Al<sub>2</sub>Se<sub>3</sub> (Cc, #9) was studied in DFT-HSE06, where its average bond length from Se to its 2 closest atoms equals 2.394 Å.
WCo<sub>2</sub>Ni (P4/mmm, #123) was studied in DFT-r2SCAN (remark: without LO-TO splitting), where its top zone-centre optical mode equals 257 cm-1.
Within r2SCAN+D3(BJ), ordered Ag<sub>2</sub>S<sub>0.5</sub>Se<sub>0.5</sub> (P4mm, #99) (remark: without LO-TO splitting) is found to have a top zone-centre optical mode of 278 cm-1.
Within PBE0@PBE, Y2Tl2TeS3 (Cm) is found to have a theoretical energy band gap of 2.73 eV.
Within DFT-HSE06, FeAl (Imma, #74) (+3% biaxial strain in the (001) plane) (remark: doubtful: it relaxed to a cell whose proportions differ from the given one's by over 8%) is found to have a DOS near E<sub>F</sub> (about ±0.2 eV) of 0.307 states/eV per atom, a spin polarization near the Fermi level of -47.21 %, a highest spin moment of any atom of 2.890 Bohr magnetons, an E<sub>strained</sub> − E<sub>unstrained</sub> of 13.57 meV atom⁻¹ and a mean in-plane stress σ<sub>∥</sub> (positive = tensile) of 5.208 GPa. When unstrained FeAl (Pm-3m) is measured, the ordered moment is 0 μB (for Fe).
Al5P3As2 (C2) was studied in GFN1-xTB (tight binding), where its atomic volume equals 21.4 A^3/atom.
Within AM05, Fe6AlGaSi4 (I4/mmm) (+3% strain applied along the [001] axis) is found to have a theoretical energy band gap of 0.00 eV.
Within PET-OMat-S (machine-learned potential), Nb3Ti3Ge2Si (P-62m) is found to have a stiffness matrix element C44 of 100.8 GPa, a Poisson's ratio ν<sub>H</sub> in the Hill approximation of 0.275, a longitudinal acoustic velocity (polycrystalline average) of 6.386 km s⁻¹, a polycrystalline transverse sound velocity of 3.558 km s⁻¹ and an elastic Debye temperature θ<sub>D</sub> of 464.3 K.
Within DFT-PBEsol, MgZnSi2As4 (I-4) is found to have a lowest zone-center optical phonon frequency (negative if imaginary) of 67.48 cm-1.
MgHg<sub>2</sub>Se<sub>2</sub>Te (Cm, #8) was studied in DFT-PBEsol, where its compression modulus equals 45 GPa.
Within DFT-PBEsol, InGaS<sub>2</sub>Se (Cm, #8) is found to have an elastic Debye temperature θ<sub>D</sub> of 210.0 K.
Within DFT-PBEsol, Al2PAs (P-4m2) (-1% biaxial strain in the (110) plane) is found to have an E<sub>strained</sub> − E<sub>unstrained</sub> of 1.632 meV atom⁻¹ and a mean in-plane stress σ<sub>∥</sub> (positive = tensile) of -1.207 GPa.